2H-niobium disulphide by rev-vdW-DF2 -> calculated energy gap 0.0 eV; vs lab value: band gap = 0 eV (a metal, no gap)
Y2In (P63/mmc) by revTPSS -> calculated energy gap 0.0 eV
Ag2TeO3 (silver(I) tellurite) (P21/c) by DD-r2SCANH with spin-orbit coupling -> calculated energy gap 3.6 eV
BeGa2O4 (P21/m) by DFT-HSE06 -> calculated energy gap 4.7 eV